First-principles data

| Compound | Symmetry | Method | Average volume per atom [Å^3/atom] | experiment |
|---|---|---|---|---|
| Ag2Ga2STe3 | C2 | GGA-PBEsol | 27.3 | - |
| LiInSe2 (lithium indium selenide) | R-3m | PET-OMAD-S (machine-learned potential) | 21.1 | - |
| intermetallic YHg3 | P6_3/mmc | GGA-PBEsol | 22.5 | volume = 22.56 Å³/atom (diffraction) |
| Sc4Zr2Al2SiC | I4/mmm | GAM | 20.2 | - |